First-principles data

## TiSi3O8 (space group P3m1), +1.5% isotropic strain within the (10-10) plane
r2SCAN results
remark: doubtful
effective mass of electrons: 5.41 m0

## GaAl2PAs2 (space group P3m1), uniaxial strain ∥ [0001]: +1.5%, transverse dimensions constant
PBEsol+D3 results
effective mass of electrons: 0.33 m0

## Y4SiO8 (space group C2/m), at 1.5 GPa
PBEsol results
effective mass of electrons: 0.56 m0

## Sr2ZrSnO6 (space group Fm-3m)
PBEsol results
effective mass of electrons: 0.37 m0

## Ge2Ga2O5 (space group P-3m1)
LDA results
effective mass of electrons: 0.97 m0

## 2H-WSe2, -3% biaxial strain in (0001), no Poisson relaxation
PBEsol results
effective mass of electrons: 0.36 m0

## SrSc2TiO6 (space group R32)
AM05 results
effective mass of electrons: 1.09 m0

## cubic ZrO2 (space group Fm-3m)
r2SCAN+rVV10 results
effective mass of electrons: 0.84 m0

## Y2CdZrO6 (space group P2_1/c)
PBEsol results
effective mass of electrons: 0.50 m0

## tetragonal SrTiO3, -3.6% biaxial strain in (001), no Poisson relaxation
PBE results
remark: doubtful
effective mass of electrons: 0.67 m0
experiment: unstrained SrTiO3 (I4/mcm): electron mass = 1.5 m_e (single crystal, quantum oscillations)

## w-BN (space group P63mc), +2.4% uniaxial strain along [1-100]
PBE results
effective mass of electrons: 0.42 m0

## YSc2AlN4 (space group I-4m2), +1.5% biaxial strain in the (001) plane, other dimensions held
PBEsol results
effective mass of electrons: 0.23 m0

## dolomite-type SrB2SnO6
PBE results
effective mass of electrons: 0.66 m0

## YGa2InN4 (space group I-4m2)
rVV10 results
remark: doubtful: the gap is so narrow that the bands may be inverted
effective mass of electrons: 0.06 m0

## LiAlO2 (space group I4_1/amd)
TPSS results
effective mass of electrons: 0.43 m0

## Sc2BiSbSe4Te2, sheet, +1% biaxial strain in its plane
WC results
effective mass of electrons: 0.17 m0